compound  symmetry  system  theory  remark  result  measured
InGa4N2As3  R3m, no. 160  -1.2% [11-20] uniaxial strain  PBEsol+D3  -  calculated E_gap 0.0 eV  -
3R-AgAlO2  -  -2.4% [1-100] uniaxial strain  PBEsol  -  E_strained − E_unstrained 5.680 meV/atom; uniaxial normal stress (compression negative) -6.815 GPa  -
Pb4SSe3  Cmmm  -  HSE06  -  calculated Eg (direct) 0.772 eV  -
IrCo6  R-3m, no. 166  -  PBEsol  -  volume 11 Å^3/atom  -
Nb2MoTe6  C2/m  -  r2SCAN+D3(BJ)  -  volume 27 Å^3/atom  -
C2N2O6S2  C2/c  at 1.5 GPa  RS-DDH  -  calculated E_gap 7.0 eV  -
FeCoNi3  R3m, no. 160  pressure: 16 GPa  r2SCAN  -  change in cell volume -6.394 %  -
AuCu4In  Cmmm  -  HLE17  -  N(E) within ~0.2 eV of EF 0.267 states/eV per atom  -
Mg2ZnSb2  P3m1, no. 156  -  PBEsol  -  lattice parameter a 4.413 Å; lattice parameter c 7.205 Å; crystallographic density Dx 4.885 g cm⁻³; average nearest-neighbor distance 2.813 Å  -
NaRuO3  R-3c, no. 167  -  r2SCAN  not the ground state  volume 11 Å^3/atom  -
Zr4Ti4CdAg3  I4mm  on the lattice of Zr4Ti4CuAg3  rVV10  -  N(E) within ~0.4 eV of EF 0.938 states/eV per atom  -
Mn2Ni4PtPd  Pmmm  +0.75% biaxial strain in the (001) plane  r2SCAN  -  magnetic moment per atom 1.4 μB/atom  -
CsLaGe2O6  P4/mmm, no. 123  -  PET-OMAD-S (machine-learned potential)  -  volume 12 Å^3/atom  -
Nb8Co4SnSb3  Cm, no. 8  (100)-plane biaxial strain: -1.2%  MACE-MPA-0 (machine-learned potential)  -  volume 17 Å^3/atom  -
AlOBr  Pmmn, no. 59  -  evGW@r2SCAN  -  calculated Eg (direct) 7.997 eV  -
ZnWO4  C2, no. 5  -  r2SCAN  -  formation energy from the elements -2.0 eV atom⁻¹  ZnWO4 (P2/c): formation enthalpy = -293 kcal/mol (298 K)
MgCdHgS3  C222  -  PET-OMat-S (machine-learned potential)  -  incompressibility 53 GPa  -
La2O3  Pnma, no. 62  -  r2SCAN  -  calculated E_gap 2.9 eV  La2O3 (P-3m1): band gap = 5.5 eV
Ta4N5  I4/m, no. 87  (100)-plane biaxial strain: -3%  MS1  -  N(E) within ~0.2 eV of EF 0.175 states/eV per atom  -
Mo3GeSi5  I4mm, no. 107  -  SevenNet-l3i5 (machine-learned potential)  -  volume 14 Å^3/atom  -
HfZr2C2  Immm, no. 71  -  GAM  -  formation energy from the elements -0.2 eV atom⁻¹  -
Ti2Au2AlIn  P-4m2, no. 115  -  HSE06  -  c33 179.6 GPa; c44 69.78 GPa; Poisson's ratio (Voigt–Reuss–Hill average) 0.308; vL (polycrystal) 4.744 km/s; shear sound speed (polycrystalline) 2.501 km/s; elastic-constant Debye temperature TD 309.2 K  -
Ni2PdCuSn4  P-3m1, no. 164  -  PBEsol  -  formation energy from the elements -0.3 eV atom⁻¹  -
LaNiSn2  Cmcm, no. 63  (001)-plane biaxial strain: +1.6%  r2SCAN  -  maximum distance from Ni to its first-shell neighbors 2.622 Å; out-of-plane strain ε⊥ for the (001) orientation -1.167 %  -
Co2NiCu  P4mm, no. 99  -  WC  -  N(E) within ~0.2 eV of EF 0.977 states/eV per atom; average band velocity magnitude at EF 2.960 10⁵ m/s; spin polarization around the Fermi energy -66.61 %; largest atomic spin magnetic moment 1.595 Bohr magnetons  -
Pd  Fm-3m  -  PET-MAD-S 1.6 (machine-learned potential)  -  volume 15 Å^3/atom  volume = 14.75 Å³/atom (diffraction)
Ta4Fe2NiPtSn4  I-4, no. 82  -  r2SCAN  -  orientationally averaged effective hole mass (harmonic average) 1.149 m0; Voigt–Reuss–Hill shear modulus 85.09 GPa; isotropic Young's modulus in the Voigt–Reuss–Hill (VRH) scheme 220.0 GPa; c11 300.2 GPa; c12 115.4 GPa  -
AgCr4MnSe8  F-43m, no. 216  ε_biax = -2.4% in the (001) plane, all other strains zero  v2-sregTM  -  magnetic moment per atom 1.1 μB/atom  -
Sc3As2Se  P-3m1, no. 164  -  r2SCAN  -  incompressibility 89 GPa  -
Pb7SnS6Se2  C2/m, no. 12  (100)-plane biaxial strain: -1%  HSE06  -  volume 27 Å^3/atom  -
Fe4CoRh  F-43m, no. 216  -  SevenNet-l3i5 (machine-learned potential)  -  Voigt–Reuss–Hill shear modulus 83.42 GPa; isotropic Young's modulus in the Voigt–Reuss–Hill (VRH) scheme 230.2 GPa; c11 400.9 GPa; c12 277.6 GPa; c44 102.2 GPa; Poisson's ratio (Voigt–Reuss–Hill average) 0.380  -
Ni6AgAu  P4/mmm, no. 123  nonmagnetic calculation  rVV10+SOC  -  N(E) within ~0.2 eV of EF 2.321 states/eV per atom  -